Calculated properties

With DFT (PBEsol), we obtain for Mg2LuWO6 [R3, No. 146] a volume of 11.2 Å³/atom.
With r2SCAN meta-GGA, we obtain for A15 Mo a volume of 15.9 Å³/atom. Experiment gives Mo (Im-3m) a volume of 15.57 Å³/atom (diffraction).
Calculations on delta-TaN [Fm-3m, No. 225] (at 2.5 gigapascals) with DFT (PBEsol) yield a volume of 10.4 Å³/atom. Experiment gives TaN (P6/mmm) at ambient pressure a volume of 11.31 Å³/atom (diffraction).
With DFT (PBEsol), we obtain for IrCo2AgAl4 [C2/m] (C2/m order) a volume of 12.9 Å³/atom.